DFT results

1. ZnSiO3 (R3c): rigid-ion Morse (force field) atomic volume 8.9 Å³ per atom [measured: ZnSiO3 (C2/c): volume = 11.05 Å³/atom (diffraction)]
2. triclinic TaW₄Mo intermetallic (P1̄): DFT (r2SCAN) electronic density of states near the Fermi level (within about 0.4 eV) 0.370 states/eV per atom, highest phonon frequency at q = 0 for the cell used in the calculation 254.4 1/cm
3. rhombohedral CaYPS (R3m): DFT (LDA) atomic volume 21.9 Å³ per atom
4. rhombohedral BaCa₂SeO₆ (R3̄), +1% biaxial strain in the (0001) plane: DFT (PBEsol) (remark: without LO-TO splitting) maximum zone-center phonon frequency (no LO-TO splitting) 659 1/cm
5. monoclinic In₂AlGaP₃As (Cm), +0.5% biaxial strain in the (010) plane: DD-r²SCANH calculated electronic band gap 1.82 eV
6. tetragonal Ag₂CdTiTe₄ (silver cadmium titanium telluride) (I4̄2m): DFT (PBEsol) frequency of the lowest Γ-point optical mode (negative values denote imaginary frequencies) 29.13 1/cm
7. rhombohedral EuOH (R3̄m), -1.5% biaxial strain in the (0001) plane: hybrid DFT (HSE06) calculated electronic band gap 2.48 eV
8. GaAl3As3Sb (Cm), -1% biaxial strain in the (100) plane: GFN1-xTB (tight binding) (remark: without LO-TO splitting) maximum zone-center phonon frequency (no LO-TO splitting) 366 1/cm
9. tetragonal AgTlI₂ (silver thallium iodide) (I4/mcm), at 2 GPa: hybrid DFT (HSE06) ΔV/V0 -8.769 %
10. tetragonal Ta₃Mo₂Rh intermetallic (P4/mmm): DFT (r2SCAN) electronic density of states near the Fermi level (within about 0.4 eV) 0.606 states/eV per atom
11. cubic RuCu₂Ag intermetallic (F4̄3m): DFT (PBEsol) net magnetic moment μ 0.34 μB/atom
12. orthorhombic Au₃Zn₂Al intermetallic (Cmmm): r²SCAN+SOC electronic density of states near the Fermi level (within about 0.2 eV) 0.210 states/eV per atom